When calcite-type InBO3 is calculated with DFT-PBE, the calculated band gap is 2.7 eV. Measurements on it find a band gap of 5.4 eV (powder).
We ran DFT-PBEsol on h-YFeO3 (#194) ((0001)-plane biaxial strain: +1.5%) (remark: not the ground state) and found that its density of states within about 0.2 eV of the Fermi level is 0.483 states/eV per atom, its spin polarisation near the Fermi level is 24.29 %, its largest spin moment on one atom is 3.080 μB, its energy relative to the unstrained cell is 2.534 meV/atom and its mean in-plane stress, positive in tension is 2.381 GPa.
We ran DFT-PBE on InAlPAs (Pmm2) (+1% uniaxial strain along [001], other dimensions held) and found that its calculated smallest direct gap is 1.014 eV.
We ran DFT-PBE on SrZnO2 (#62) and found that its bulk modulus is 90 GPa.
When TaWRu (#156) is calculated with PET-OMat-S (machine-learned potential), the lowest optical phonon at the zone centre (negative if imaginary) is -30.53 cm⁻¹.
We ran rev-vdW-DF2 on H2O (#102) (uniaxially strained by +3.6% along [001], zero transverse strain) and found that its calculated smallest direct gap is 5.379 eV. Experiment gives unstrained H2O (ice, P63/mmc) an optical gap of 7.4 eV (ultraviolet absorption edge).
When PbSrTa2O6 (#123) is calculated with MACE-MPA-0 (machine-learned potential) (remark: doubtful: the cell is unstable against strain in DFT), the shear modulus (Hill average) is 67.57 GPa, the Young's modulus (Hill average) is 180.0 GPa, the elastic constant C11 is 320.0 GPa, the elastic constant C12 is 108.2 GPa, the elastic constant C13 is 107.7 GPa and the elastic constant C33 is 323.4 GPa.
When Mn3TeO6 (#148) is calculated with DFT (r2SCAN) (remark: not the ground state), the largest spin moment on one atom is 4.540 μB.
When ordered SrHf0.5Ti0.5O3 (#123) is calculated with DFT-PBEsol (remark: doubtful), the electron effective mass is 0.64 electron masses.
We ran DFT-PBEsol on HfMoSe2Te2 (P2/m) (remark: doubtful: it relaxed to a cell whose proportions differ from the given one's by over 8%) and found that its formation energy is -0.6 eV per atom.
When ordered HgS0.25Se0.75 (#156) ((0001)-plane biaxial strain: +1.2%) is calculated with DFT-PBEsol, the calculated band gap is 0.0 eV.
When Fe2PtNi (#25) is calculated with DFT-PBEsol, the formation energy is -0.1 eV per atom.
When K3Co2Cl7 (#139) is calculated with PET-OMat-S (machine-learned potential), the bulk modulus is 26 GPa.
When KLaHf2O6 (#25) is calculated with DFT-PBE (remark: doubtful), the hole mass (harmonic mean over directions) is 2.115 m_e.
We ran LDA+U on NiWO4 (P2/c) (no spin) (remark: doubtful: it includes the strain energy of another functional's geometry) and found that its energy relative to the ferromagnetic start is 2055 meV per Ni atom.
We ran DFT-PBEsol on FeSb2 (Pnnm) and found that its lowest optical phonon at the zone centre (negative if imaginary) is 89.41 cm⁻¹.
We ran MACE-MPA-0 (machine-learned potential) on CSi7 (#146) (-1.5% axial strain in the [11-20] direction) and found that its volume is 16 Å³ per atom.
We ran GLLB-SC on TiO2 (#152) and found that its calculated band gap is 5.9 eV. In the lab, TiO2 (anatase, I41/amd) shows a band gap of 3.23 eV.
When ordered AlP0.25As0.5Sb0.25 (#156) is calculated with SevenNet-0 (machine-learned potential), the formation energy is -0.4 eV per atom.
We ran PBE+D3(BJ) on CuScF2Cl2 (#99) (remark: doubtful) and found that its volume is 17 Å³ per atom.
When Nb3As (#223) (sheared by +3.38% between the [001] and [110] axes) is calculated with DFT (LDA) (remark: doubtful), the density of states within about 0.2 eV of the Fermi level is 0.463 states/eV per atom.
We ran DFT (r2SCAN) on NaCuS (P4/nmm) (+3% biaxial strain in the (001) plane) and found that its volume is 17 Å³ per atom.
We ran SevenNet-l3i5 (machine-learned potential) on HfNb2TiO8 (Pmm2) and found that its volume is 11 Å³ per atom.
When TiGeO4 (#115) is calculated with GW (G₀W₀@PBEsol), the calculated band gap is 3.3 eV.
We ran PBEsol+D3(BJ) on Cd3ZnTe4 (P-43m) and found that its calculated smallest direct gap is 0.878 eV.
When SrC2 (#139) (lattice parameters set to CaC2 values) is calculated with DFT-PBE, the mean distance to the nearest neighbour is 1.692 Å and the mean distance from the Sr site to its 10 nearest neighbours is 2.774 Å.
When ordered Sn0.25Ge0.625Si0.125 (#156) (+0.75% axial strain in the [0001] direction) is calculated with DFT (LDA), the energy relative to the unstrained cell is 0.542 meV/atom and the uniaxial stress, positive in tension is 1.012 GPa.
When PdNi3Ge2Si2 (Pm) (+1.6% biaxial strain in the (100) plane) is calculated with DFT-PBEsol, the density of states within about 0.2 eV of the Fermi level is 0.304 states/eV per atom and the mean in-plane stress, positive in tension is 3.691 GPa.
When 2H-InAs is calculated with DFT-PBEsol (remark: doubtful), the shear modulus (Hill average) is 24.09 GPa, the Young's modulus (Hill average) is 63.13 GPa, the elastic constant C11 is 89.28 GPa, the elastic constant C12 is 44.94 GPa, the elastic constant C13 is 30.45 GPa and the elastic constant C33 is 108.3 GPa. Experiment gives InAs (F-43m) a Young's modulus of 76 GPa (polycrystal). Experiment gives InAs (zincblende, F-43m) a shear modulus of 31.4 GPa (isotropic polycrystal average).
When Y2InPb5 (I4/mmm) is calculated with DFT-PBEsol, the density of states within about 0.2 eV of the Fermi level is 0.571 states/eV per atom.
We ran DFT-PBE on Ti (#229) and found that its density of states within about 0.2 eV of the Fermi level is 2.156 states/eV per atom and its mean Fermi velocity is 3.107 10⁵ m/s.
We ran PBE+D3(BJ) on MgZn2O3 (#36) (56% unlike-species pairs, Cmc21 ordering) (remark: doubtful: it includes the strain energy of another functional's geometry) and found that its energy relative to the Cmc21 order with 33% unlike pairs is -2.196 meV/atom.